First-principles data

Formula & Symmetry & System & measured & Method & Remark & Result \\
\hline
β-silicon nitride & P63/m & oxygen dopant on a nitrogen site (site 1 of 2), 1 in every 16 substituted & undoped Si3N4 (amorphous): band gap = 5.0 eV (298 K) & vdW-DF-cx & doubtful & theoretical largest gap near EF 3.816 eV \\
argutite (germania) & - & fluorine dopant on an oxygen site, biaxial ε∥ = -1.6% on (001), 6.25% F & undoped GeO2 (rutile, P42/mnm): band gap = 4.68 eV (10 K, optical absorption) & DFT (PBE) & - & theoretical largest gap near EF 0.636 eV; theoretical energy of the lowest unoccupied state relative to the highest occupied state 0.000 eV \\
2H-MoSSe & - & neutral selenium-on-sulfur antisite, supercell of 24 atoms & MoSSe (P3m1): band gap = 1.96 eV (film, 1 layer, 13 K, scanning tunnelling spectroscopy) & DFT (LDA) & - & theoretical largest gap near EF 0.732 eV; theoretical energy of the lowest unoccupied state relative to the highest occupied state 0.732 eV \\
Al2NP & R3m & neutral missing phosphorus atom, supercell of 28 atoms & - & hybrid DFT (HSE06) & doubtful & theoretical largest gap near EF 0.595 eV \\